At the PBE+SOC level, BeTe in F-43m shows an electron effective mass of 0.36 m_0.

At the PBEsol+D3(BJ)+SOC level, tetragonal ordered Cd$_{0.5}$Zn$_{0.5}$S in P$\bar{4}$m2, #115 (at 0.5 GPa) shows an electron effective mass of 0.14 m_0.

At the GGA-PBE level, rhombohedral ordered Sc$_{0.5}$Ga$_{0.5}$N in R$\bar{3}$m, #166 (on the lattice of ScInN2) shows an electron effective mass of 0.55 m_0.

At the AM05 level, tetragonal TiSiC$_{2}$ in P$\bar{4}$m2, #115 (on the lattice of GeSiC2) shows an electron effective mass of 0.50 m_0.

According to GGA-PBEsol, vacancy-ordered double perovskite Cs$_{2}$SnCl$_{6}$ (at 6 GPa) has an electron effective mass of 0.35 m_0.

At the GGA-PBE level, MgZnSe2 in P3m1 shows an electron effective mass of 0.13 m_0.

At the GGA-PBE level, Al2AsSb in P-4m2 (+1.5% biaxial strain in the (001) plane) shows an electron effective mass of 0.14 m_0.

According to GGA-PBEsol, trigonal GaB$_{2}$N$_{2}$P in P3m1, #156 has an electron effective mass of 0.40 m_0.

According to LDA, rhombohedral CsLaS$_{2}$ in R$\bar{3}$m, #166 has an electron effective mass of 0.53 m_0.

According to GGA-PBEsol, rock salt CaS in Fm$\bar{3}$m, #225 has an electron effective mass of 0.40 m_0.

According to GGA-PBEsol, zinc-blende BeSe in F-43m has an electron effective mass of 0.34 m_0.

At the GGA-PBE level, cubic ordered SrSe$_{0.25}$S$_{0.75}$ in Pm$\bar{3}$m, #221 shows an electron effective mass of 0.38 m_0.

Experimentally, unstrained Cu2O (cuprite, Pn-3m) has an electron mass of 0.99 m_e. According to PBE+D3, cuprite Cu$_{2}$O (+1% biaxial strain in the (001) plane, other dimensions held) has an electron effective mass of 0.94 m_0.

According to revPBE, trigonal ordered PbS$_{0.5}$Se$_{0.5}$ in P3m1, #156 has an electron effective mass of 0.19 m_0.

Measurements on unstrained Bi2O2Se (body-centred tetragonal, I4/mmm) find an electron mass of 0.14 m_e (single crystal, in the basal plane, 10 K, ARPES). At the PBE+D4 level, Bi2O2Se in I4/mmm (+0.75% biaxial strain in the (001) plane) shows an electron effective mass of 0.15 m_0.

When unstrained GaAs (cubic (Td), F-43m) is measured, the electron mass is 0.066 m_e (single crystal). According to GLLB-SC, ZB GaAs (+3% uniaxial strain along [001]) has an electron effective mass of 0.03 m_0.

According to r²SCAN, hexagonal La$_{2}$O$_{2}$S (+4.5% biaxial strain in the (0001) plane) has an electron effective mass of 1.00 m_0.

At the GGA-PBE level, Rb4ICl3 in Pm-3m shows an electron effective mass of 0.42 m_0.

At the GLLB-SC level, rhombohedral IrF$_{3}$ in R$\bar{3}$c, #167 shows an electron effective mass of 3.32 m_0.

According to GGA-PBEsol, tetragonal AlBAs$_{2}$ in P$\bar{4}$m2, #115 (-1% biaxial strain in the (001) plane) has an electron effective mass of 0.43 m_0.

At the PBE+SOC level, NaCl-type SrS shows an electron effective mass of 0.41 m_0.

According to rSCAN, tetragonal ordered Sc$_{0.5}$In$_{0.5}$N in P$\bar{4}$m2, #115 (+1% biaxial strain in the (001) plane, other dimensions held) has an electron effective mass of 0.27 m_0.

According to LDA, trigonal YAlN$_{2}$ in P3m1, #156 has an electron effective mass of 0.25 m_0.

According to GGA-PBE, cubic BaF2 in Fm-3m (at 10 GPa) has an electron effective mass of 0.47 m_0.